DFT results

With MN12-SX, we obtain for cubic RhAsSe (P213) (+0.75% biaxial strain in the (111) plane) a calculated band gap of 1.8 eV.
With PET-OMat-S (machine-learned potential), we obtain for LiPtH (P4/mmm) a lowest zone-center optical phonon frequency (negative if imaginary) of -275.9 1/cm.
Calculations on Ti3C2Ge MAX phase (-0.8% biaxial strain in the (0001) plane) with HISS+SOC yield a calculated band gap of 0.0 eV. Experimentally, unstrained Ti3C2Ge (MAX phase, P63/mmc) has a band gap of 0 eV (a metal, no gap).
With HSE06, we obtain for orthorhombic Nb6WAl (Cmmm) an atomic volume of 17 Å³ per atom.
With PBEsol, we obtain for orthorhombic ZrGeO4 (Cmmm) (-0.8% biaxial strain in the (010) plane) an atomic volume of 11 Å³ per atom. Measurements on unstrained ZrGeO4 (I41/a) find a volume of 10.41 Å³/atom (diffraction).
Calculations on tetragonal Ba2Ag2CoO2Se2 (I4/mmm) with PBEsol yield a lowest zone-center optical phonon frequency (negative if imaginary) of 50.24 1/cm.
With r2SCAN, we obtain for BeCdGe2As4 (I-42m) a mass density of 5.266 g/cc, an average nearest-neighbor distance of 2.347 Å, a length of lattice vector a of 5.648 Å, a lattice constant c of 11.20 Å and an average Cd-site bond length (4 nearest neighbors) of 2.581 Å.
With AM05, we obtain for monoclinic Cu4Zn2SiGeS8 (Pm) (remark: doubtful: it includes the strain energy of another functional's geometry) a ΔH_f of -0.5 eV/atom.